RuNiAl4 in R-3m | MACE-MPA-0 (machine-learned potential) | single-crystal elastic constant C44: 37.84 GPa
Hg3Zn3S5Se in P3m1, #156 | Stillinger-Weber (force field) | single-crystal elastic constant C44: 24.34 GPa
Ga2InAlSb4 in P3m1, #156 | PBE+D3 (remark: doubtful) | single-crystal elastic constant C44: 20.89 GPa | Poisson's ratio νH in the Hill approximation: 0.298 | empirically estimated Vickers hardness: 3.309 GPa | longitudinal wave speed cL in a polycrystal: 3.863 km/s | transverse elastic wave velocity in the polycrystal: 2.074 km/s | Debye temperature from elastic wave velocities: 218.8 K
Zn4GeSiO8 in I-4 | MACE-MPA-0 (machine-learned potential) | single-crystal elastic constant C44: 60.49 GPa | Poisson's ratio νH in the Hill approximation: 0.350 | longitudinal wave speed cL in a polycrystal: 6.109 km/s | transverse elastic wave velocity in the polycrystal: 2.937 km/s | Debye temperature from elastic wave velocities: 426.5 K
InAlBi2 in R-3m, #166 | PET-OMAD-S (machine-learned potential) | single-crystal elastic constant C44: 29.78 GPa | Poisson's ratio νH in the Hill approximation: 0.349 | longitudinal wave speed cL in a polycrystal: 2.860 km/s | transverse elastic wave velocity in the polycrystal: 1.379 km/s | Debye temperature from elastic wave velocities: 152.6 K
SrCuGaP2 in I-4m2, #119 | WC | single-crystal elastic constant C44: 6.99 GPa
Cu2InAlO4 in P-3m1 | MACE-MPA-0 (machine-learned potential) | single-crystal elastic constant C44: 23.81 GPa
Li4TaCo3O8 in R-3m, #166 | MACE-MPA-0 (machine-learned potential) | single-crystal elastic constant C44: 39.19 GPa | Poisson's ratio νH in the Hill approximation: 0.311 | longitudinal wave speed cL in a polycrystal: 5.771 km/s | transverse elastic wave velocity in the polycrystal: 3.024 km/s | Debye temperature from elastic wave velocities: 473.2 K
LuH2Cl in P6/mmm | DFT-PBEsol | single-crystal elastic constant C44: 5.57 GPa | Poisson's ratio νH in the Hill approximation: 0.313
Te2MoO9 in P4/mmm | PET-OMat-S (machine-learned potential) | single-crystal elastic constant C44: 73.51 GPa | Poisson's ratio νH in the Hill approximation: 0.184 | longitudinal wave speed cL in a polycrystal: 8.160 km/s | transverse elastic wave velocity in the polycrystal: 5.077 km/s | Debye temperature from elastic wave velocities: 692.1 K
GeSSe in P3m1, #156 | PBE+D3(BJ) | single-crystal elastic constant C44: 11.19 GPa | Poisson's ratio νH in the Hill approximation: 0.264
Zn2SSe in P4/mmm, #123 | PET-OMAD-S (machine-learned potential) | single-crystal elastic constant C44: 41.42 GPa
Ba in Im-3m, #229 | DFT (r2SCAN) | single-crystal elastic constant C44: 9.19 GPa | Poisson's ratio νH in the Hill approximation: 0.215 | longitudinal wave speed cL in a polycrystal: 2.177 km/s | transverse elastic wave velocity in the polycrystal: 1.312 km/s | Debye temperature from elastic wave velocities: 107.3 K [experiment: C44 = 9.5 GPa (single crystal), Poisson's ratio = 0.28 (bcc, polycrystal, derived from measured elastic moduli), longitudinal speed of sound = 2.16 km/s, transverse speed of sound = 1160 m/s (295 K), Debye temperature = 110 K (compiled low-temperature limit)]
HfSi5N8 in R-3m | PET-OMat-S (machine-learned potential) | single-crystal elastic constant C44: 186.6 GPa
B2 RuTi in Pm-3m, #221 | DFT (r2SCAN) | single-crystal elastic constant C44: 93.38 GPa | Poisson's ratio νH in the Hill approximation: 0.280 | longitudinal wave speed cL in a polycrystal: 6.747 km/s | transverse elastic wave velocity in the polycrystal: 3.728 km/s | Debye temperature from elastic wave velocities: 507.5 K
In2MnFeO6 in P-6m2, #187 | PET-OMat-S (machine-learned potential) | single-crystal elastic constant C44: 80.85 GPa | Poisson's ratio νH in the Hill approximation: 0.330 | longitudinal wave speed cL in a polycrystal: 6.397 km/s | transverse elastic wave velocity in the polycrystal: 3.225 km/s | Debye temperature from elastic wave velocities: 467.2 K
rocksalt LuS | DFT-PBEsol | single-crystal elastic constant C44: 22.60 GPa | Poisson's ratio νH in the Hill approximation: 0.310 | longitudinal wave speed cL in a polycrystal: 4.493 km/s | transverse elastic wave velocity in the polycrystal: 2.359 km/s | Debye temperature from elastic wave velocities: 296.1 K
CoAl3 in P4/mmm | EAM (force field) | single-crystal elastic constant C44: 47.00 GPa | Poisson's ratio νH in the Hill approximation: 0.310
Zn5S4Se in R3m | Stillinger-Weber (force field) | single-crystal elastic constant C44: 25.34 GPa
InAsO4 in P3121 | MACE-MPA-0 (machine-learned potential) | single-crystal elastic constant C44: 14.83 GPa | Poisson's ratio νH in the Hill approximation: 0.234 | longitudinal wave speed cL in a polycrystal: 2.996 km/s | transverse elastic wave velocity in the polycrystal: 1.766 km/s | Debye temperature from elastic wave velocities: 225.1 K
hexagonal graphite (C) | GFN1-xTB (tight binding) | single-crystal elastic constant C44: 0.73 GPa | Poisson's ratio νH in the Hill approximation: 0.247 [experiment: C44 = 4 GPa (graphite, velocity of sound), Poisson's ratio = 0.31 (graphite, polycrystal, 298 K, isotropic graphite, extrapolated to zero porosity)]
AlNbO4 in I41/a, #88 | SevenNet-l3i5 (machine-learned potential) | single-crystal elastic constant C44: 15.88 GPa | Poisson's ratio νH in the Hill approximation: 0.412 | longitudinal wave speed cL in a polycrystal: 7.183 km/s | transverse elastic wave velocity in the polycrystal: 2.782 km/s | Debye temperature from elastic wave velocities: 435.6 K
In5P4As in I-4, #82 | GFN1-xTB (tight binding) | single-crystal elastic constant C44: 29.31 GPa | Poisson's ratio νH in the Hill approximation: 0.345 | empirically estimated Vickers hardness: 3.375 GPa | longitudinal wave speed cL in a polycrystal: 4.443 km/s | transverse elastic wave velocity in the polycrystal: 2.163 km/s | Debye temperature from elastic wave velocities: 241.6 K
Ba2ZrSnO6 in P4/mmm | SevenNet-0 (machine-learned potential) | single-crystal elastic constant C44: 80.86 GPa
Pb2HfTiO6 in P4/mmm | SevenNet-l3i5 (machine-learned potential) | single-crystal elastic constant C44: 75.49 GPa
InGa5As6 in P3m1, #156 | GFN1-xTB (tight binding) | single-crystal elastic constant C44: 20.86 GPa
Cd4SSeTe2 in R3m | Stillinger-Weber (force field) | single-crystal elastic constant C44: 23.65 GPa
AlBiFe2O6 in R3, #146 | CHGNet 0.3.0 (machine-learned potential) | single-crystal elastic constant C44: 40.64 GPa | Poisson's ratio νH in the Hill approximation: 0.352 | longitudinal wave speed cL in a polycrystal: 5.463 km/s | transverse elastic wave velocity in the polycrystal: 2.612 km/s | Debye temperature from elastic wave velocities: 388.0 K
NbMoN2 in P-3m1, #164 | PET-MAD-S 1.6 (machine-learned potential) | single-crystal elastic constant C44: 262.8 GPa | Poisson's ratio νH in the Hill approximation: 0.234 | longitudinal wave speed cL in a polycrystal: 8.035 km/s | transverse elastic wave velocity in the polycrystal: 4.732 km/s | Debye temperature from elastic wave velocities: 714.8 K
wurtzite HgS in P63mc | PET-OMAD-S (machine-learned potential) | single-crystal elastic constant C44: 11.20 GPa | Poisson's ratio νH in the Hill approximation: 0.394 | longitudinal wave speed cL in a polycrystal: 3.156 km/s | transverse elastic wave velocity in the polycrystal: 1.320 km/s | Debye temperature from elastic wave velocities: 151.4 K [experiment: HgS (cinnabar, P3121): longitudinal speed of sound = 2.4 km/s, transverse speed of sound = 1.27 km/s; HgS (phase not stated): Debye temperature = 152 K (calorimetric, extrapolated to 0 K)]
CaMg2As2 in P-3m1, #164 | SevenNet-l3i5+D3(BJ) (machine-learned potential) | single-crystal elastic constant C44: 38.52 GPa | Poisson's ratio νH in the Hill approximation: 0.261 | longitudinal wave speed cL in a polycrystal: 5.363 km/s | transverse elastic wave velocity in the polycrystal: 3.049 km/s | Debye temperature from elastic wave velocities: 356.5 K
In2AlP3 in P3m1, #156 | GFN1-xTB (tight binding) | single-crystal elastic constant C44: 24.43 GPa | Poisson's ratio νH in the Hill approximation: 0.323 | empirically estimated Vickers hardness: 4.120 GPa | longitudinal wave speed cL in a polycrystal: 5.155 km/s | transverse elastic wave velocity in the polycrystal: 2.635 km/s | Debye temperature from elastic wave velocities: 302.1 K